Formula	Space group	Case	Functional	Remark	Result	experiment
Mg2GeO4	Fd-3m	+3% uniaxial strain along [001], other dimensions held	HISS	without LO-TO splitting	highest zone-center phonon frequency 792 cm⁻¹	unstrained Mg2GeO4 (Fd-3m): highest zone-centre phonon 777 cm⁻¹ (powder, Raman)
RbNa₂P	R3̄m, #166	-	SevenNet-0 (machine-learned potential)	doubtful: it relaxed to a cell whose proportions differ from the given one's by over 8%	bulk modulus 10 GPa	-
Ga₃AlPAs₃	R3m, #160	-	r2SCAN+rVV10	-	volume 22 Å³ per atom	-
ordered Rb₀.₅K₀.₅Se₃	C2/m, #12	-	r²SCAN	without LO-TO splitting	highest zone-center phonon frequency 365 cm⁻¹	-
In₄Al₃P₄Sb₃	R3m, #160	-	PET-MAD-S 1.6 (machine-learned potential)	-	shear modulus (Hill average) 27.99 GPa; Young's modulus (Hill average) 72.35 GPa; elastic constant C11 99.97 GPa; elastic constant C12 39.61 GPa; elastic constant C13 32.45 GPa; elastic constant C33 114.4 GPa	-
Co₃Al₂B₂	Cmmm, #65	-	r²SCAN	-	lattice constant a 2.900 Å; lattice constant b 16.73 Å; lattice constant c 2.764 Å; density 6.252 g/cm³; mean distance to the nearest neighbour 2.103 Å	-
Au₂CaSnS₃Te	Cm, #8	-	r²SCAN	-	volume 27 Å³ per atom	-
Os₄Al₃Si	P4/mmm, #123	-	HSE06	-	formation energy -0.5 eV per atom	-
Sc₄OSe₃	Cmmm, #65	on the lattice of Sc4CSe3	PBEsol	doubtful: the average over energy may be far from the value at the Fermi level itself, and can even change the other way	density of states within about 0.2 eV of the Fermi level 0.439 states/eV per atom	-
HfVBr₆	P3̄1m, #162	-	r2SCAN+D3(BJ)	-	formation energy -1.7 eV per atom	-
La₂Rh₂Au	P2/m, #10	-	HSE06	-	density of states within about 0.4 eV of the Fermi level 0.458 states/eV per atom	-
2H-tungsten ditelluride	-	+0.8% biaxial strain in the (0001) plane	r2SCAN+rVV10	-	volume 26 Å³ per atom	-
Ge5C	P-6m2	-	GFN1-xTB (tight binding)	-	density of states within about 0.4 eV of the Fermi level 0.168 states/eV per atom	-
RbNaBe₂P₂	P4mm, #99	-	PBEsol	-	shear modulus (Hill average) 18.22 GPa; Young's modulus (Hill average) 44.86 GPa; elastic constant C11 105.5 GPa; elastic constant C12 13.08 GPa; elastic constant C13 11.79 GPa	-
ZrAuAl	F-43m	-	r²SCAN	without LO-TO splitting	highest zone-center phonon frequency 256 cm⁻¹	-
HfSn₃S₆Te₂	P3m1, #156	-	optPBE-vdW	-	volume 26 Å³ per atom	-
SrRuSi₃	I4mm, #107	-	r²SCAN	-	density 4.995 g/cm³; mean distance to the nearest neighbour 2.543 Å; lattice constant a 4.227 Å; lattice constant c 10.16 Å; mean distance from the Si site to its first shell of neighbours 2.492 Å	-
Sn5S2Se2Te	R3m	+2.4% biaxial strain in the (10-10) plane	SCAN+rVV10	doubtful: the gap is so narrow that the bands may be crossed or inverted	calculated band gap 0.1 eV	-
ordered AlP₀.₅Sb₀.₅	R3m, #160	-1.5% biaxial strain in the (10-10) plane	CAM-B3LYP	-	calculated smallest direct gap 3.625 eV	-
Ga₂AlBSb₄	P3m1, #156	+2% biaxial strain in the (0001) plane, other dimensions held	PBEsol	-	lowest optical phonon at the zone centre (negative if imaginary) 37.45 cm⁻¹	-
AsH	Cm	-	HSEsol	-	calculated band gap 0.7 eV	-
Ta₃V₃CN₂	P3m1, #156	-	PET-OMAD-S (machine-learned potential)	-	bulk modulus 241 GPa	-
Cs₂KLa₃TeSe₅	Cm, #8	-	PBEsol	-	mean electronic relative permittivity 5.597; long-wavelength refractive index (mean over directions) 2.366	-
TiNbMn₄	F4̄3m, #216	-	SCAN	doubtful	calculated band gap 0.0 eV	-
Zn₃S₂Se	R3m, #160	+1.5% biaxial strain in the (0001) plane	Stillinger-Weber (force field)	-	energy relative to the unstrained cell 3.823 meV/atom; mean in-plane stress, positive in tension 1.956 GPa	-
BaSrI2Cl2	R3m	-	r2SCAN+D3(BJ)-ATM	-	mean electronic relative permittivity 3.174; long-wavelength refractive index (mean over directions) 1.782; birefringence (extraordinary less ordinary index) -0.004	-
LaRu₂Si₂N	I4/mmm, #139	-1.5% uniaxial strain along [110]	r²SCAN	without LO-TO splitting	highest zone-center phonon frequency 962 cm⁻¹	-
Zr₃Au	Pm3̄n, #223	on the lattice of Ti3Au	PBEsol	-	density of states within about 0.2 eV of the Fermi level 0.891 states/eV per atom	-
ScRuPtSn	I4̄m2, #119	-	HSE06	-	density of states within about 0.2 eV of the Fermi level 0.205 states/eV per atom; mean Fermi velocity 9.400 10⁵ m/s	-
Ti2GeSi3	Pmm2	-	HSE06	-	density of states within about 0.2 eV of the Fermi level 0.336 states/eV per atom	-
RbHBrI	Pm, #6	on the lattice of CsHBrI	HSE06	-	calculated band gap 4.5 eV	-
Er₂BiS₂	I4/mmm, #139	-	HSE06	-	calculated band gap 0.0 eV	-